compound  space group  method  remark  result  expt.
scheelite-type potassium metaperiodate  -  DFT (r2SCAN)  -  electrons per atom (filled shells, K 3p) 6.0; band centre from the valence band top (filled shells, K 3p) -9.92 eV; electrons per atom (filled shells, I 5p) 1.6; band centre from the valence band top (filled shells, I 5p) -4.49 eV; electrons per atom (filled shells, O 2p) 4.9; band centre from the valence band top (filled shells, O 2p) -1.41 eV  -
trigonal LiAgHfCl6  P-31c  DFT (r2SCAN)  -  field gradient Vzz (Hf) 0.76 ×10²¹ V/m²; field gradient's asymmetry (Hf) 0.00; quadrupole coupling size (Hf) 61.6 MHz; highest NQR line (Hf) 13.2 MHz; field gradient Vzz (Cl) 7.32 ×10²¹ V/m²; field gradient's asymmetry (Cl) 0.70  -
orthorhombic Y3GaTe2  Immm  r²SCAN+rVV10  metallic, and in good metals electrons carry most of the heat  bulk over shear modulus 1.72; longitudinal sound speed 4.37 km/s; transverse sound speed 2.50 km/s; mean sound speed 2.78 km/s; Debye temperature 273 K; minimum lattice thermal conductivity 0.57 W/(m K)  -
monoclinic LaUSe4  C2/m  r²SCAN+rVV10  -  formation energy -1.65 eV/atom  -
tetragonal Hf2ZrAu  P4/mmm  DFT (r2SCAN)  -  formation energy -0.29 eV/atom  -
Y3Co4B4C3  I4/mmm  DFT (r2SCAN)  -  states at the Fermi level 0.43 per eV per atom  -
rhombohedral Mg9Si5  R32  DFT (r2SCAN)  -  volume 19.4 Å³/atom  -
monoclinic Ba3CuPtO6  C2/c  DFT (r2SCAN)  -  elastic constant (C11) 146 GPa; elastic constant (C12) 71.4 GPa; elastic constant (C13) 79.6 GPa; elastic constant (C22) 147 GPa; elastic constant (C23) 63.8 GPa; elastic constant (C33) 170 GPa  -
tetragonal TaVPd  P4/nmm  DFT (r2SCAN)  -  mean interband ε2 from 800 to 2500 nm 32  -
monoclinic BaCrWO6  C2  r²SCAN+U  -  energy above hull 87 meV/atom; density 5.95 g/cm³  -
Sr2RhPdN  P4/mmm  DFT (r2SCAN)  -  field gradient Vzz (N) -4.54 ×10²¹ V/m²; field gradient's asymmetry (N) 0.00; quadrupole coupling size (N) 2.24 MHz; highest NQR line (N) 1.68 MHz  -
CH4Co2O7P2  C2/c  r²SCAN+rVV10  -  volume 10.2 Å³/atom  volume = 10.36 Å³/atom (293 K, diffraction)
Na3Ho3SnS8  R-3m  r²SCAN shifted to the HSE06 gap  -  refractive index at long wavelengths 2.27; electronic permittivity 5.17; refractive index at 589 nm 2.40; birefringence at long wavelengths 0.166; birefringence at 589 nm 0.193; onset of direct absorption at 1 per μm 1.88 eV  -
hexagonal NdAuIn  P-62m  DFT (r2SCAN)  -  wavelength (dip in reflectance) 520 nm; reflectance (dip in reflectance) 50 %  -
Lu2FeTiO6  P-1  r²SCAN+U  -  magnetic moment 0.00 μB/atom  -
tetragonal Mg2CoH5 (dimagnesium cobalt pentahydride)  I4mm  r²SCAN shifted to the HSE06 gap  -  computed onset above band gap 1.62 eV; onset of direct absorption at 10 per μm 2.71 eV; direct absorption at 589 nm 0.00 per μm; efficiency of an ideal solar cell 0.5 μm thick by direct absorption 2.8 %  -
Ca2Ga2Al5  P4/mmm  DFT (r2SCAN)  -  colour CIELAB (L*) 86; colour CIELAB (a*) -2; colour CIELAB (b*) 0.00; colour CIELAB (C*) 2  -
tetragonal Sr2InGe2  P4/mbm  DFT (r2SCAN)  -  interband ε2 (3 eV) 9.6; interband ε2 (5 eV) 5.7  -
orthorhombic TiW5  Cmmm  DFT (r2SCAN)  -  formation energy -0.04 eV/atom  -
orthorhombic Pd4Si  Fdd2  DFT (r2SCAN)  -  nearest neighbours (Pd–Si) 2.32 Å  -
monoclinic K2Tl3InI6  C2/m  r²SCAN+rVV10  -  band centre from the valence band top (filled shells, In 5s) -2.81 eV; electrons per atom (filled shells, In 5p) 1.0; electrons per atom (filled shells, I 5p) 5.4; band centre from the valence band top (filled shells, I 5p) -2.01 eV  -
orthorhombic Rb2MgGaSb2  Ibam  r²SCAN+rVV10  -  electrons per atom (filled shells, Rb 4p) 6.0; band centre from the Fermi level (filled shells, Rb 4p) -12.89 eV; electrons per atom (filled shells, Ga 4s) 1.5; band centre from the Fermi level (filled shells, Ga 4s) -5.60 eV; electrons per atom (filled shells, Ga 4p) 1.8; electrons per atom (filled shells, Sb 5s) 1.7  -
triclinic Y6FeBr10  P-1  r²SCAN+rVV10  -  mean Bader charge (Y) 1.71 e; mean Bader charge (Fe) -2.64 e; mean Bader charge (Br) -0.76 e  -
NiIr3Si2  P-4m2  DFT (r2SCAN)  -  mean Bader basin volume (Ni) 11.9 Å³; mean Bader basin volume (Ir) 19.6 Å³; mean Bader basin volume (Si) 7.1 Å³  -